Calculated properties

the Hubbard-I limit (on PBEsol, with multiplets scaled to measurement) predicts that PrAlO3 (R-3c) has a f-ion oxidation state (Hubbard-I) of 3 and an energy to transfer an electron from the valence band to the f shell (Hubbard-I) of 5.4 eV.